{"formula": "Pb4Te3Se", "sg": "Pm-3m", "case": "+2% [110] uniaxial strain, lateral dimensions fixed", "xc": "LDA", "calculated band gap [eV]": 0.00}
{"formula": "Ge4N4OS", "sg": "Cm", "case": "+2% [010] uniaxial strain", "xc": "LDA", "mean electron mass [electron masses]": 0.29}
{"formula": "In4Se3S", "sg": "P3m1", "xc": "PET-OMAD-S+D3(BJ) (machine-learned potential)", "lowest optical phonon at the zone centre (negative if imaginary) [cm⁻¹]": 25.13}
{"formula": "Li2HfWO6", "sg": "C2", "case": "+1.6% uniaxial strain along [001], other dimensions held", "xc": "PBE", "energy relative to the unstrained cell [meV/atom]": 0.727, "uniaxial stress, positive in tension [GPa]": 1.564}
{"formula": "potassium lutetium sulfide", "sg": "R-3m", "case": "-3% equibiaxial strain in (10-10)", "lab value": "unstrained KLuS2 (R-3m): highest zone-centre phonon = 287 cm⁻¹ (single crystal, 300 K, Raman)", "xc": "r²SCAN", "remark": "without LO-TO splitting", "top optical phonon [cm⁻¹]": 297}
{"formula": "CsCl-type cobalt monosilicide", "xc": "r²SCAN", "density of states within about 0.2 eV of the Fermi level [states/eV per atom]": 0.335, "spin polarisation near the Fermi level [%]": -45.19, "largest spin moment on one atom [μB]": 0.953, "energy relative to the P213 structure [meV/atom]": 154.5}
{"formula": "ScInSi2O7", "sg": "C2", "case": "P = 12 GPa", "xc": "PBEsol", "longest distance from Sc to its first shell of neighbours [Å]": 2.103, "change in volume [%]": -6.600}
{"formula": "MoOS", "sg": "P4/nmm", "xc": "r2SCAN+rVV10", "volume [Å³ per atom]": 13.9}
{"formula": "yttrium orthoniobate", "sg": "Cmmm", "xc": "MACE-MPA-0 (machine-learned potential)", "shear modulus (Hill average) [GPa]": 68.54, "Young's modulus (Hill average) [GPa]": 180.0, "Poisson's ratio (Hill average)": 0.313, "longitudinal speed of sound in a polycrystal [km/s]": 7.143, "transverse speed of sound in a polycrystal [km/s]": 3.724, "elastic Debye temperature [K]": 517.6}
{"formula": "nickel", "lab value": "ordered moment = 0.6 μB (for Ni, reduced to saturation at 0 K)", "xc": "TPSS", "density of states within about 0.2 eV of the Fermi level [states/eV per atom]": 1.520, "mean Fermi velocity [10⁵ m/s]": 2.977, "spin polarisation near the Fermi level [%]": -78.04, "largest spin moment on one atom [μB]": 0.604}
{"formula": "Pd2AuIn2", "sg": "P3m1", "xc": "PET-OMat-S (machine-learned potential)", "energy of formation [eV per atom]": -0.40}
{"formula": "GeSi2N4", "sg": "R3m", "case": "+3% uniaxial strain along [0001], other dimensions held", "xc": "HSE03", "calculated band gap [eV]": 3.33}
{"formula": "Cu3Au-type Ni3In", "lab value": "Ni3In (P63/mmc): formation enthalpy = -47.1 kJ/mol (at 298 K)", "xc": "PBE", "energy of formation [eV per atom]": -0.05}
{"formula": "delta-AuSn", "xc": "PBE", "density of states within about 0.2 eV of the Fermi level [states/eV per atom]": 0.334, "mean Fermi velocity [10⁵ m/s]": 11.48}
{"formula": "LiF2", "case": "two-dimensional (2D) nanosheet, same cell size and shape as AgF2", "xc": "PBE", "height between the outermost atoms [Å]": 0.000}
{"formula": "Mg2ZnO3", "sg": "Pmmm", "xc": "rigid-ion Morse (force field)", "volume [Å³ per atom]": 9.4}
{"formula": "BaSiCS", "case": "two-dimensional (2D) nanosheet", "xc": "rev-vdW-DF2", "density of states within about 0.2 eV of the Fermi level [states/eV per atom]": 0.250}
{"formula": "Li2SrTa2S7", "sg": "I4/mmm", "case": "at 4 GPa", "xc": "AM05", "remark": "doubtful: the average over energy may be far from the value at the Fermi level itself, and can even change the other way", "density of states within about 0.4 eV of the Fermi level [states/eV per atom]": 0.162}
{"formula": "ZnIn2O4", "sg": "Pnma", "xc": "r²SCAN", "calculated smallest direct gap [eV]": 1.231}
{"formula": "AgBiO2", "sg": "C2/c", "case": "on the lattice of NaBiO2", "xc": "HSE06", "calculated band gap [eV]": 1.64}
{"formula": "WP2", "sg": "Cmc21", "case": "+1.2% biaxial strain in the (001) plane", "xc": "PBE", "longest distance from W to its first shell of neighbours [Å]": 2.532, "strain normal to the (001) plane [%]": -0.811}
{"formula": "hafnium germanate", "sg": "Cmmm", "xc": "WC", "hole mass (harmonic mean over directions) [m_e]": 1.698}
{"formula": "ZrTa8AlC6", "sg": "P-6m2", "case": "-0.8% equibiaxial strain in (0001)", "xc": "PBEsol", "lattice constant a [Å]": 3.087, "lattice constant c [Å]": 24.99, "density [g/cm³]": 13.19, "mean distance to the nearest neighbour [Å]": 2.275, "shortest distance from Al to its first shell of neighbours [Å]": 2.862, "longest distance from Al to its first shell of neighbours [Å]": 3.087}
{"formula": "6H-ZnS", "sg": "P63mc", "lab value": "band gap = 3.84 eV (6H)", "xc": "GLLB-SC", "calculated smallest direct gap [eV]": 3.488}